Calculated properties

Cd4Sn3S2Te5 (Cm) / DFT (PBEsol) / density 5.980 g/cm³ / mean distance to the nearest neighbour 2.730 Å / lattice constant a 17.31 Å / lattice constant b 4.340 Å / lattice constant c 11.57 Å / β of the conventional cell 105.5 °
CrMnIrNi (Pmmm) / DFT (PBEsol) (remark: not the ground state; doubtful) / density 12.92 g/cm³ / mean distance to the nearest neighbour 2.507 Å / lattice constant a 3.530 Å / lattice constant b 3.560 Å / lattice constant c 3.658 Å / mean distance from the Cr site to its 12 nearest neighbours 2.534 Å
dolomite-type CdMgC2O6 (R-3) / r2SCAN meta-GGA / density 4.140 g/cm³ / mean distance to the nearest neighbour 1.468 Å / lattice constant a 4.787 Å / lattice constant c 15.57 Å / mean distance from the Mg site to its 6 nearest neighbours 2.082 Å [measured: a = 4.779, c = 15.688 Å (295 K, powder XRD)]
FeAlGe (Pnma) / r2SCAN meta-GGA / density 6.588 g/cm³ / mean distance to the nearest neighbour 2.503 Å / lattice constant a 6.270 Å / lattice constant b 3.180 Å / lattice constant c 7.863 Å / shortest distance from Fe to another atom 2.531 Å
cinnabar-type HgSe (P3221) / r2SCAN+D3(BJ) / density 8.782 g/cm³ / mean distance to the nearest neighbour 2.527 Å / lattice constant a 4.319 Å / lattice constant c 9.814 Å / mean distance from the Se site to its 2 nearest neighbours 2.527 Å [measured: HgSe (tiemannite, F-43m): density 8.266 g/cm³]
Zr2TiS6 (P-31m) / r2SCAN+rVV10 / density 3.601 g/cm³ / mean distance to the nearest neighbour 2.474 Å / lattice constant a 6.223 Å / lattice constant c 5.813 Å / mean distance from the Zr site to its 6 nearest neighbours 2.555 Å
MgZrF6 (P4/mmm), P4/mmm order with 33% unlike pairs / HSE06 hybrid DFT / density 2.832 g/cm³ / mean distance to the nearest neighbour 1.988 Å
Sn3HfO8 (C222) / HSE06 hybrid DFT / density 6.696 g/cm³ / mean distance to the nearest neighbour 2.049 Å / lattice constant a 5.622 Å / lattice constant b 10.40 Å / lattice constant c 5.623 Å / mean distance from the Hf site to its 6 nearest neighbours 2.078 Å